crystal, space group, case, theory, remark, result, experiment
Al2LuO6Y, I-42m, -, MACE-MPA-0 (machine-learned potential), -, cell volume per atom 10.1 Å3/atom, -
Ge3Si8Sn, P3m1, uniaxial [0001] strain of -1%, DFT-LDA, doubtful: the gap is so narrow that the bands may be crossed or inverted, theoretical band-gap energy 0.05 eV, -
Ag2Cl3K, Immm, -, r²SCAN, -, formation energy per atom -1.15 eV per atom, -
W3O8, Cmmm, -1.5% biaxial strain in the (001) plane, AM05, -, cell volume per atom 11.1 Å3/atom, -
ilmenite MgO3Ti, -, -, DFT-LDA, -, cell volume per atom 10.0 Å3/atom, volume = 10.25 Å³/atom (diffraction)
Co, Im-3m, -, r²SCAN, doubtful: the cell is unstable against strain in DFT, G_VRH 100.3 GPa; VRH Young's modulus 258.5 GPa; elastic tensor component C11 275.0 GPa; elastic tensor component C12 167.3 GPa; elastic tensor component C44 152.1 GPa; Poisson's ratio (Voigt–Reuss–Hill average) 0.288, "Co (P63/mmc): shear modulus = 76.3 GPa; Co (hcp, P63/mmc): Young's modulus = 207 GPa; Co (α (hexagonal), P63/mmc): Poisson's ratio = 0.32"
Zr2Ge2TeO, P4mm, at 2.5 GPa, GGA-PBEsol, "doubtful: the average over energy may be far from the value at the Fermi level itself, and can even change the other way", DOS within ~0.2 eV of EF 0.168 states/eV per atom, -
Ge2Sc2Se5, P-3m1, -, HSE, -, theoretical Eg (direct) 1.190 eV, -
AlCo8Ta3, C2/m, -, EAM (force field), -, G_VRH 63.66 GPa; VRH Young's modulus 173.2 GPa; Poisson's ratio (Voigt–Reuss–Hill average) 0.360; longitudinal sound velocity vl (polycrystalline) 5.059 km/s; aggregate shear-wave velocity VS 2.364 km/s; Debye temperature from elastic wave velocities 340.1 K, -
BaPtSi, P2_13, -, GGA-PBEsol, -, DOS within ~0.4 eV of EF 0.270 states/eV per atom, -
Ag2BaS2, P-3m1, -, r²SCAN, -, G_VRH 20.16 GPa; VRH Young's modulus 54.01 GPa; elastic tensor component C11 90.45 GPa; elastic tensor component C12 35.85 GPa; elastic tensor component C13 38.97 GPa, -
Ba2FeNbO6, Amm2, biaxially strained by +0.8% in the (001) plane, GGA-PBE, -, net magnetization 0.43 μB per atom, -
ordered Mg0.25Zn0.75O, Cm, -, vdW-DF2, -, cell volume per atom 13.0 Å3/atom, -
Cu3In, Pm-3m, -, GGA-PBE, -, cell volume per atom 14.4 Å3/atom, -
ordered Ge0.2Si0.8, R3m, uniaxial [11-20] strain of +1.5%, GGA-PBEsol, doubtful: the gap is so narrow that the bands may be inverted, me* 0.28 m_e, -
B2 HfRu, -, -, GGA-PBE, -, cell volume per atom 17.1 Å3/atom, volume = 16.77 Å³/atom (diffraction)
Ag2CuSn, Pmn2_1, pressure: 20 GPa, DFT-LDA, -, DOS within ~0.2 eV of EF 0.221 states/eV per atom, -
ordered Hf0.6Ti0.4N, R-3m, uniaxial [11-20] strain of +1%, GGA-PBE, -, DOS within ~0.2 eV of EF 0.405 states/eV per atom; strain energy 1.297 meV atom⁻¹; tension-positive uniaxial stress 3.637 GPa, -
Sc2TaNbO8, C2, -, GGA-PBE, -, formation energy per atom -3.11 eV per atom, -
Ba2NiO6Tl2, Aea2, -, PBE+U, -, net magnetization 0.00 μB per atom, -
monoclinic C2Sr, -, -, GGA-PBE, -, theoretical band-gap energy 2.30 eV, -
BaAl2HfO6, P4/mmm, -, GGA-PBE, -, cell volume per atom 10.8 Å3/atom, -
Mo4SSe7, P3m1, +2% biaxial strain in the (0001) plane, rev-vdW-DF2, -, me* 0.67 m_e, -
Ba2CeNbO6, P4/mmm, -, SevenNet-l3i5 (machine-learned potential), -, formation energy per atom -2.92 eV per atom, -
GdNiRuSi2, I-4m2, uniaxial [001] strain of +2.25%, r²SCAN, -, theoretical band-gap energy 0.00 eV, -
B1 CHf, -, -, vdW-DF2, -, cell volume per atom 13.2 Å3/atom, -
ordered SnS0.5Se1.5, -, 2D form, r²SCAN, doubtful, me* 0.33 m_e, -
L10 PtZn, P4/mmm, "under biaxial strain of -3.6% in the (001) plane, other dimensions fixed", GGA-PBE, -, softest optical mode frequency at q = 0 (negative if unstable) 169.8 1/cm, -
SnMgGe2N4, Cm, +2.4% biaxial strain in the (001) plane, PET-MAD-S 1.6+D3(BJ) (machine-learned potential), -, cell volume per atom 13.6 Å3/atom, -
Al2CaHfO6, R32, -, HSE06@PBE, -, theoretical band-gap energy 5.82 eV, -
As2Cl2Na3V, Fmm2, -, r²SCAN, -, hole conductivity effective mass (directional harmonic mean) 1.034 m_e, -
HfO4Sn, Cmmm, biaxially strained by +2% in the (001) plane, DFT-LDA, without LO-TO splitting, top zone-centre optical mode 740 1/cm, -